First-principles data

Ti2ZnGe in I4/mmm by PBEsol+DMFT => largest paramagnetic-state d-shell local moment at long times 0.269 μ_B, largest instantaneous d-shell magnetic moment 1.675 μ_B, quasiparticle mass renormalisation 1.285
SrMgSe4 in I222 by r²SCAN => directionally averaged hole effective mass (harmonic mean) 0.684 m₀
HfTiCSi in Pmn2_1 by GGA-PBEsol => electronic density of states near the Fermi level (within about 0.2 eV) 0.349 states/eV per atom
brookite (titanium dioxide) by PET-MAD-S 1.6 (machine-learned potential) => V/N 10.7 Å³/atom [lab value: volume = 10.72 Å³/atom (diffraction)]
AgBr3 in R-3m by r2SCANh => calculated band gap 1.22 eV
NiCu5Sn2 in Amm2 by GGA-PBEsol => ρ(300 K) 9.2 μΩ cm
TiSi4C5 in I-4 by r²SCAN => static relative permittivity 13.1
AcZn2VN4 in I-42m, +2% strain along the [001] axis, no transverse cell relaxation by r²SCAN => static relative permittivity 22.2
MgTaRu2 in Fm-3m by CHGNet 0.3.0 (machine-learned potential) (remark: without LO-TO splitting) => top zone-centre optical mode 212 cm^-1
A15 V3Au in Pm-3n, -0.8% (110) biaxial strain by HSE => wavenumber of the lowest-lying optical phonon at the Brillouin zone centre (negative if imaginary) 100.9 cm^-1
Rh2CuAl in P4mm by HSE => V/N 13.0 Å³/atom
ordered Ba0.5Sr0.5Te in R3m by WC => V/N 39.1 Å³/atom
AlGa2P2Sb in Cm, +2% (100) biaxial strain, out-of-plane dimension fixed by GGA-PBEsol => wavenumber of the lowest-lying optical phonon at the Brillouin zone centre (negative if imaginary) 73.04 cm^-1
ZrTi2N3 in P-6m2 by r²SCAN => electronic density of states near the Fermi level (within about 0.4 eV) 0.339 states/eV per atom
Ag2CuAsSe4 in I-4 by HSE => calculated minimum direct band gap 0.672 eV, directionally averaged hole effective mass (harmonic mean) 0.221 m₀
Ti4CN3 in I4/mmm by HSE => calculated band gap 0.00 eV
L10 NiFe, +0.5% (110) biaxial strain by HSE (remark: doubtful: it relaxed to a cell whose proportions differ from the given one's by over 8%) => V/N 12.0 Å³/atom [lab value: unstrained NiFe (P4/mmm): volume = 11.49 Å³/atom (diffraction)]
SrHgIn2Ge in I4mm, -0.8% (110) biaxial strain by mBEEF (remark: doubtful) => electronic density of states near the Fermi level (within about 0.2 eV) 0.299 states/eV per atom
ordered BeSn0.5Si0.5As2 in I-4, -1.6% (110) biaxial strain by r²SCAN => calculated minimum direct band gap 1.119 eV
TiGaAl2 in I4/mmm by optB88-vdW => V/N 16.1 Å³/atom
HgTl2PbBr4 in C2/m, -1.5% (010) biaxial strain by HSE => calculated band gap 2.43 eV
SrMgAlNbO6 in F-43m by GGA-PBEsol => formation enthalpy -2.82 eV atom⁻¹
AlB4N5 in I-4m2 by GGA-PBEsol => conduction-band effective mass 0.50 m₀
Sr2Pd2Ag in C2/m by r²SCAN => V/N 24.4 Å³/atom